{"compound": "orthorhombic silicon diselenide (SiSe2)", "space_group": "Ibam", "system": "+1.5% uniaxial strain along [100], other dimensions held", "method": "HSE06+D3", "calculated Eg^dir [eV]": 3.249, "directional harmonic mean hole mass ⟨1/mh*⟩⁻¹ [m0]": 1.481}
{"compound": "tetragonal Sr3HfTiO7 (strontium hafnium titanium oxide)", "space_group": "I4mm", "system": "+2.25% biaxial strain in the (110) plane, other dimensions held", "method": "DFT (PBEsol)", "elastic strain energy [meV atom⁻¹]": 13.51, "mean in-plane normal stress in the tension-positive convention [GPa]": 6.867}
{"compound": "tetragonal lithium barium orthosilicate (Li2BaSiO4)", "space_group": "I-42m", "method": "DFT (r2SCAN)", "CBM effective mass [m0]": 0.52}
{"compound": "orthorhombic intermetallic Ir4Ni2Pd3", "space_group": "Immm", "method": "MACE-MPA-0 (machine-learned potential)", "heat of formation [eV per atom]": 0.10}
{"compound": "Ge2S3H2", "space_group": "R-3", "system": "at 1.5 GPa", "method": "r2SCAN+D3(BJ)", "volume [A^3/atom]": 18.7}
{"compound": "vacancy-ordered double perovskite rubidium hexachlorotellurate", "method": "DFT-LDA", "volume [A^3/atom]": 26.6, "lab value": "volume = 29.77 Å³/atom (diffraction)"}
{"compound": "triclinic H3CdSBr3", "space_group": "P1", "method": "PET-MAD-S 1.6+D3(BJ) (machine-learned potential)", "remark": "without LO-TO splitting", "highest optical phonon frequency at Γ [cm⁻¹]": 2264}
{"compound": "low-temperature monoclinic barium bismuthate", "space_group": "P21/c", "system": "+1% biaxial strain in the (001) plane", "method": "DFT (r2SCAN)", "volume [A^3/atom]": 16.8, "lab value": "unstrained BaBiO3 (P21/c): volume = 16.36 Å³/atom (diffraction)"}
{"compound": "tetragonal intermetallic NbCu2", "space_group": "I4/mmm", "method": "hybrid DFT (HSE06)", "remark": "without LO-TO splitting", "highest optical phonon frequency at Γ [cm⁻¹]": 213}
{"compound": "tetragonal MgSc2Ge2 (magnesium scandium germanide)", "space_group": "P4/mbm", "system": "+1.5% shear strain between [001] and [110]", "method": "DFT (r2SCAN)", "average nearest-neighbor distance [Å]": 2.649, "shortest Mg nearest-neighbour distance [Å]": 2.752, "maximum first-shell Mg–neighbour separation r_max [Å]": 2.752}
{"compound": "monoclinic Ga7P2As3Sb2", "space_group": "Cm", "system": "at 0.5 GPa", "method": "DFT (r2SCAN)", "median optical transition energy [eV]": 4.101}
{"compound": "tetragonal intermetallic MnFe5Ga4", "space_group": "P4/mmm", "method": "hybrid DFT (HSE06)", "remark": "doubtful: the cell isn't fully relaxed", "electronic density of states near the Fermi level (within about 0.2 eV) [states/eV per atom]": 0.355, "degree of spin polarisation around EF [%]": -31.35, "largest local spin magnetic moment μ_spin [μ_B]": 3.867}